formula & space group & case & experimental value & functional & remark & result \\
\hline
In₅BAs₄Sb₂ & P3m1 & - & - & PET-OMAD-S (machine-learned potential) & - & volume 27.8 Å³/atom \\
C6H8N2O2 & P21/c & - & volume 9.13 Å³/atom (100 K, diffraction) & r2SCAN+D3(BJ)+SOC & - & volume 8.4 Å³/atom \\
ZrCrSb & Pnma & +0.8% uniaxial strain along [010] & - & HSE & - & magnetic moment 0.00 μB/atom \\
Ag₃Pd₃Sn₂ & R3m & - & - & r²SCAN & - & density of states within about 0.2 eV of the Fermi level 0.311 states/eV per atom \\
Ti₃MoZn₂ & Cmmm & - & - & GGA-PBEsol & without LO-TO splitting & highest zone-center phonon 277 cm-1 \\
Sr₂Au₆Sn & C2/m & - & - & HSE & - & density of states within about 0.2 eV of the Fermi level 0.286 states/eV per atom \\
C₅H₅ClIP & P2₁/m & - & - & r2SCAN+D3(BJ) & doubtful & hole mass (harmonic mean over directions) 2.214 m_e \\
SrInCuS₂Se & Cmcm & - & - & r²SCAN & - & volume 22.1 Å³/atom \\
TaW₄MoN₆ & P6̄m2 & - & - & r²SCAN & - & volume 10.3 Å³/atom \\
YPdAu₄ & F4̄3m & - & - & SevenNet-l3i5 (machine-learned potential) & - & formation energy -0.46 eV/atom \\
NbSe & P6₃/mmc & - & - & GGA-PBEsol & - & computed band gap 0.00 eV \\
Pt₂Zn₄InSi & P6̄m2 & - & - & optB86b-vdW & - & computed band gap 0.00 eV \\